First-principles data

Ge2Ni2Pd4Sn (Pm) by r2SCAN => formation energy -0.4 eV atom⁻¹
sphalerite (zinc monosulfide), nitrogen atom occupying a sulfur lattice site (N_{S}), 1 in 16 by PBE (remark: doubtful) => substitution energy E_sub 3.2 eV
silver hydrogen difluoride (R-3m), (10-10) surface, 8.9 Å film by PBE+D4 => electron affinity (EA) 5.5 eV
L12 In3Y, (111) surface, 5.4 Å film by PBE (remark: doubtful) => mean density of states in a window of roughly ±0.2 eV centred on EF 0.725 states/eV per atom
NaPSn (P63mc), (11-20) surface, 3.8 Å film by r2SCAN => IP 3.9 eV
Cd2SeTe (P3m1), (11-20) surface, 11.0 Å film by PBEsol => electron affinity (EA) 4.1 eV
rutile molybdenum(IV) oxide (P42/mnm), (100) surface, 11.7 Å film by LDA => magnetization M 0.3 Bohr magnetons per atom
rock-salt calcium monoselenide, (001) surface, 11.9 Å film by BLYP => computed minimum direct band gap 2.309 eV; vs experiment: bulk CaSe (Fm-3m): smallest direct gap = 4.9 eV
CoI2 (P-3m1), sheet, 1 layer by LDA => magnetization M 0.3 Bohr magnetons per atom
B2CoFe (Amm2), (010) surface, 7.2 Å film by PBE => magnetization M 0.4 Bohr magnetons per atom
C15 Cu2Mg, neutral interstitial oxygen (O_{i}), 24-atom cell, Cu-rich by vdW-DF2 (remark: doubtful: it includes the strain energy of another functional's geometry) => defect formation energy -2.0 eV
WMo3 (R-3m), (0001) surface, 5.4 Å film by rSCAN => workfunction 4.2 eV